Computed values

With PBE, we obtain for Al2Ga3P5 in I-4m2 a formation enthalpy of -0.51 eV atom⁻¹. Calculations on ordered NbW0.5Mo1.5 in Cmm2 (biaxially strained by -2% in the (001) plane) with PBE yield an average DOS within approximately ±0.2 eV of the Fermi level of 0.525 states/eV per atom, a strain energy of 16.07 meV atom⁻¹ and a half-trace of the in-plane stress tensor (compression negative) of -7.837 GPa. Calculations on ZrTi3N4 in Pm-3m with RPBE yield an average DOS within approximately ±0.2 eV of the Fermi level of 0.449 states/eV per atom. Calculations on CaSO4 in F-43m (+1% uniaxial strain along [001]) with GW (G0W0@PBEsol) yield a calculated smallest direct gap of 8.124 eV. Calculations on KSrCO3F in P-6m2 with PBEsol yield an effective mass of electrons of 0.61 m_0. Calculations on Ni2CuIn3 in Cmmm with PET-OMat-S (machine-learned potential) yield a Voigt–Reuss–Hill shear modulus of 40.10 GPa, an isotropic Young's modulus in the Voigt–Reuss–Hill (VRH) scheme of 105.1 GPa, a Poisson's ratio from the Hill-averaged bulk and shear moduli of 0.311, a polycrystalline longitudinal elastic wave velocity vl of 4.245 km/s, a transverse wave speed cT in a polycrystalline solid of 2.225 km/s and a Debye temperature from elastic constants of 283.0 K. With PET-OMAD-S (machine-learned potential), we obtain for NaPt4Sb2 in R-3m a bulk modulus B of 65 GPa. Calculations on ordered Ge0.125Si0.875 in Amm2 (pressure: 4.5 GPa) with Tersoff (force field) (remark: without LO-TO splitting) yield a highest-frequency Γ mode without LO–TO splitting of 559 cm^-1. With MACE-MPA-0 (machine-learned potential), we obtain for YInSiGeO7 in P1 a bulk modulus B of 126 GPa. In experiments on CdS (P63mc), the band gap is 2.4 eV (greenockite). With HSEsol, we obtain for wurtzite cadmium sulphide in P6_3mc a calculated smallest direct gap of 2.061 eV. Experiment gives NiSi2 (Fm-3m) a volume of 13.17 Å³/atom (diffraction). Calculations on CaF2-type nickel disilicide with RPBE yield an average volume per atom of 13.7 Å³ per atom. With PBE, we obtain for RuCo5Ni in Cm (+1.2% [010] uniaxial strain) a longest Ni–X distance (X = first-shell neighbor) of 2.559 Å and a mean lateral strain ε_lat of -0.369 %. With PBEsol, we obtain for ordered Ga0.25In0.75Sb in Amm2 (remark: without LO-TO splitting) a highest-frequency Γ mode without LO–TO splitting of 195 cm^-1. With HSE06@PBE, we obtain for MgPb2TeO6 in Fm-3m a calculated Eg of 3.90 eV. With MACE-MPA-0 (machine-learned potential), we obtain for Ag2BiGaO4 in P-3m1 a bulk modulus B of 96 GPa. Calculations on TiW2Al in Fm-3m with LDA yield a crystal density of 12.30 g/cc, a mean nearest-neighbor separation of 2.687 Å, a lattice parameter along the a axis of 6.205 Å and a mean bond length between the W site and its 8 nearest neighbours of 2.687 Å. Calculations on La2ScAlO6 in P-6m2 with PBE yield an effective mass of electrons of 1.04 m_0. With PBEsol, we obtain for CuBiO2 in Immm ((010) plane strained biaxially by -2.25%, remaining dimensions unchanged) an effective mass of electrons of 0.34 m_0. Calculations on Ti2NbN3 in C2/m with PBEsol yield a minimum distance from Ti to its nearest neighbors of 2.094 Å and a longest Ti–X distance (X = first-shell neighbor) of 2.131 Å. Calculations on InBAsSb in Pmm2 with PET-OMat-S (machine-learned potential) (remark: doubtful: it relaxed to a cell whose proportions differ from the given one's by over 8%) yield a bulk modulus B of 59 GPa. With rev-vdW-DF2, we obtain for PbMgSe2 in P3m1 an average volume per atom of 27.3 Å³ per atom. With PBE, we obtain for LaInSb in I4_1md a lattice parameter along the a axis of 4.347 Å, a cell length c of 20.06 Å, a crystal density of 6.579 g/cc, a mean nearest-neighbor separation of 3.064 Å, a minimum distance from In to its nearest neighbors of 2.933 Å and a longest In–X distance (X = first-shell neighbor) of 3.046 Å. Calculations on Cr6Cu2CN in Fm-3m ((111) plane strained biaxially by +3.6%, remaining dimensions unchanged) with PBEsol yield an average DOS within approximately ±0.2 eV of the Fermi level of 1.446 states/eV per atom, a strain energy of 44.48 meV atom⁻¹ and a half-trace of the in-plane stress tensor (compression negative) of 17.10 GPa. With SCAN, we obtain for PbSrZr2O6 in P4/mmm (remark: doubtful) an effective mass of electrons of 0.83 m_0. With HSE06@PBE, we obtain for B2NP in Amm2 a calculated Eg of 1.81 eV. Calculations on ordered SnS1.5Se0.5 in P3m1 with MACE-MPA-0+D3(BJ) (machine-learned potential) (remark: without LO-TO splitting) yield a highest-frequency Γ mode without LO–TO splitting of 340 cm^-1. Calculations on InCu7O4 in C2/m with LDA (remark: doubtful: it includes the strain energy of another functional's geometry) yield a formation enthalpy of -0.54 eV atom⁻¹. With PBEsol, we obtain for ordered Ga0.25Sc0.5Al0.25N in P2/m a hole conductivity effective mass (directional harmonic mean) of 0.582 m_0. Calculations on TiGe3O6 in P4/mmm with PBEsol (remark: doubtful) yield a hole conductivity effective mass (directional harmonic mean) of 1.520 m_0. Measurements on unstrained Te (P3121) find a band gap of 0.34 eV (crystalline Te). With HSE06, we obtain for trigonal tellurium in P3_121 (uniaxially strained by +2% along [1-100], zero transverse strain) a calculated Eg of 0.40 eV. Calculations on LaScTa2O8 in Cm with PBEsol yield a calculated smallest direct gap of 3.745 eV. With PBE, we obtain for cotunnite-type calcium hydride in Pnma ((010) plane strained biaxially by -2.4%, remaining dimensions unchanged) a lowest optical phonon frequency at Γ (imaginary shown as negative) of 126.0 cm^-1, an orientationally averaged electronic relative permittivity εr,∞ of 4.524 and a mean long-wavelength refractive index of 2.127.